Calculated properties

| compound | symmetry | case | theory | average volume per atom [Å³ per atom] | experiment |
|---|---|---|---|---|---|
| Ga6P5As | P-4m2 | - | DFT-LDA | 20.0 | - |
| ordered ZnS0.75Se0.25 | P3m1 | -1% uniaxial strain along [0001] | PET-MAD-S 1.6 (machine-learned potential) | 20.3 | - |
| GaPSe4 | I-4 | -1.2% biaxial strain in the (001) plane | PET-OMat-S (machine-learned potential) | 27.9 | - |
| hexagonal Na3Bi | P63/mmc | - | PET-OMat-S (machine-learned potential) | 31.9 | - |
| ordered Rb0.4K0.6Cl | C2/m | +2% biaxial strain in the (001) plane | SevenNet-0+D3(BJ) (machine-learned potential) | 28.8 | - |
| Ir3CoSi4 | Pm | - | MACE-MPA-0 (machine-learned potential) | 13.8 | - |
| brizziite (NaSbO3) | - | +0.5% biaxial strain in the (0001) plane | PET-OMat-S (machine-learned potential) | 13.7 | unstrained NaSbO3 (R-3): volume 12.92 Å³/atom (diffraction) |
| Hf2Ag | Fmmm | - | PET-OMat-S (machine-learned potential) | 20.7 | - |